Computed values

[HSE06 hybrid DFT] β-NaFeO2-type SnMgN₂: calculated min. direct gap = 2.27 eV [experimental value: SnMgN2 (alloy, Fm-3m): band gap 2.3 eV]
[HSE06 hybrid DFT] CuBiSe₂ (R3̄m): calculated min. direct gap = 1.07 eV, density = 7.91 g/cc, energy relative to competing phases = 87 meV atom⁻¹
[r2SCAN+rVV10] MgK₂GeI₆ (R3): calculated min. direct gap = 2.59 eV
[HSE06 hybrid DFT] NaRbH₂ (P4/nmm): calculated min. direct gap = 4.50 eV
[HSE06 hybrid DFT] In₃AsSe₃ (Amm2): calculated min. direct gap = 0.93 eV
[HSE06 hybrid DFT] AcBiF6 (Pm-3): calculated min. direct gap = 5.79 eV
[HSE06 hybrid DFT] ThNCl (P4/nmm): calculated min. direct gap = 3.87 eV, calculated E_gap with SO coupling = 3.49 eV [experimental value: band gap 3.79 eV (UV-vis diffuse reflectance)]
[HSE06 hybrid DFT] YSeF (Pnma): calculated min. direct gap = 4.15 eV
[r2SCAN+rVV10] Th₂N₂ClF (P4mm): calculated min. direct gap = 3.32 eV
[HSE06 hybrid DFT] 3R-WS2 (R3m): calculated min. direct gap = 2.32 eV [experimental value: smallest direct gap 2.06 eV (3R, 77 K, A exciton transition energy, exciton binding not added)]
[r2SCAN meta-GGA] GaKSi (P6₃/mmc): calculated min. direct gap = 0.78 eV
[HSE06 hybrid DFT] PbCaSr (Pnma): calculated min. direct gap = 0.63 eV, density = 5.15 g/cc, energy relative to competing phases = -32 meV atom⁻¹
[HSE06 hybrid DFT] LiWO₃(OH)·H₂O (P2₁): calculated min. direct gap = 3.74 eV
[HSE06 hybrid DFT] ThSeS (Pnma): calculated min. direct gap = 1.16 eV, density = 8.05 g/cc, energy relative to competing phases = -57 meV atom⁻¹
[HSE06 hybrid DFT] BaGeF₆ (R3̄m): calculated min. direct gap = 8.63 eV
[HSE06 hybrid DFT] GaTeCl (P6₃mc): calculated min. direct gap = 2.79 eV